First-principles data

[PBEsol] T-YNbO4, -2% biaxial strain in the (001) plane: volume = 11.8 Å³ per atom; vs experimental value: unstrained YNbO4 (C2/c): volume 12.22 Å³/atom (diffraction)
[HSE06] hexagonal Zr2CoSi3 in #194: density of states within about 0.4 eV of the Fermi level = 0.390 states/eV per atom, shear modulus (Hill average) = 110.3 GPa, Young's modulus (Hill average) = 274.1 GPa, elastic constant C11 = 316.5 GPa, elastic constant C12 = 100.3 GPa, elastic constant C13 = 95.01 GPa
[r2SCAN] CuCl2, 2D slab, +2.4% uniaxial strain in its plane, at right angles to a shortest lattice vector (remark: doubtful: the run may have ended in a false, metastable or unconverged electronic or spin state): density of states within about 0.2 eV of the Fermi level = 1.090 states/eV per atom
[HSE06] MgSc2SiSe6 in R-3: theoretical smallest direct gap = 1.448 eV, shear modulus (Hill average) = 27.34 GPa, Young's modulus (Hill average) = 70.06 GPa, elastic constant C11 = 86.80 GPa, elastic constant C12 = 30.88 GPa, elastic constant C13 = 34.35 GPa
[WC] Sr2GeO2S2 in C2/m (remark: doubtful): hole mass (harmonic mean over directions) = 1.145 m_e
[HSE06] tetragonal Sr2Sc2O5 in #123, -2.25% biaxial strain in the (100) plane: lattice constant c = 7.675 Å, density = 4.517 g/cm³, mean distance to the nearest neighbour = 2.163 Å, shortest distance from Sc to its first shell of neighbours = 1.928 Å, longest distance from Sc to its first shell of neighbours = 2.092 Å, strain normal to the (100) plane = 2.487 %
[PBEsol] tetragonal InGaAlSb3 in #107: density of states within about 0.2 eV of the Fermi level = 0.477 states/eV per atom
[rVV10] triclinic C5H7N11O6 in #2, at 0.5 GPa (remark: doubtful): electron effective mass = 4.01 electron masses
[MACE-MPA-0 (machine-learned potential)] tetragonal ScMn3Cu12 in #123 (remark: not the ground state): lowest optical phonon at the zone centre (negative if imaginary) = 58.97 cm⁻¹
[HSE06] Ta2Cr in I4/mmm, +1% uniaxial strain along [110]: theoretical band gap = 0.00 eV
[r2SCAN+SOC] cubic Ba2UMnS6 in #225: magnetic moment = 0.49 μB per atom
[PBEsol] orthorhombic AgZnTe2 in #38: density of states within about 0.4 eV of the Fermi level = 0.536 states/eV per atom, energy relative to the I-42d order = -6.119 meV/atom